Computed values

Task: estimate the DD-RSH-CAM result for SrBON (P21/c).
Answer: calculated electronic band gap from the dielectric-dependent range-separated hybrid DD-RSH-CAM 5.96 eV

Q: What does DD-RSH-CAM give for triclinic Cs$_{6}$As$_{2}$Se$_{7}$ (P-1)?
A: The calculated electronic band gap from the dielectric-dependent range-separated hybrid DD-RSH-CAM is 2.63 eV.

Q: What does DD-RSH-CAM give for KAl4O2N3 (P-4m2)?
A: The calculated electronic band gap from the dielectric-dependent range-separated hybrid DD-RSH-CAM is 6.58 eV.

Q: What does DD-RSH-CAM give for rhombohedral In$_{4}$Ga$_{3}$O$_{9}$(AsO$_{4}$) (R-3)?
A: The calculated electronic band gap from the dielectric-dependent range-separated hybrid DD-RSH-CAM is 3.67 eV.

Measurements on La2O3 (P-3m1) find a band gap of 6.0 eV (approximate).
Task: estimate the DD-RSH-CAM result for hexagonal La2O3 (P-3m1).
Answer: calculated electronic band gap from the dielectric-dependent range-separated hybrid DD-RSH-CAM 6.32 eV

Q: What does DD-RSH-CAM give for trigonal W$_{6}$Mo$_{3}$Se$_{26}$S$_{16}$ (P3)?
A: The calculated electronic band gap from the dielectric-dependent range-separated hybrid DD-RSH-CAM is 2.06 eV.

Q: What does DD-RSH-CAM give for monoclinic Ba$_{2}$AsF (P2$_{1}$/c)?
A: The calculated electronic band gap from the dielectric-dependent range-separated hybrid DD-RSH-CAM is 2.30 eV.

Q: What does DD-RSH-CAM give for orthorhombic NaLi$_{2}$TlP$_{2}$O$_{7}$ (C222$_{1}$)?
A: The calculated electronic band gap from the dielectric-dependent range-separated hybrid DD-RSH-CAM is 7.66 eV.

Task: estimate the DD-RSH-CAM result for trigonal CsAlMo$_{2}$O$_{8}$ (P-3m1).
Answer: calculated electronic band gap from the dielectric-dependent range-separated hybrid DD-RSH-CAM 7.76 eV

In experiments on Rb2BaMo2O8 (R-3m), the optical gap is 4.4 eV (UV/Vis-NIR absorption edge).
Task: estimate the DD-RSH-CAM result for rhombohedral Rb$_{2}$BaMo$_{2}$O$_{8}$ (R-3m).
Answer: calculated electronic band gap from the dielectric-dependent range-separated hybrid DD-RSH-CAM 8.22 eV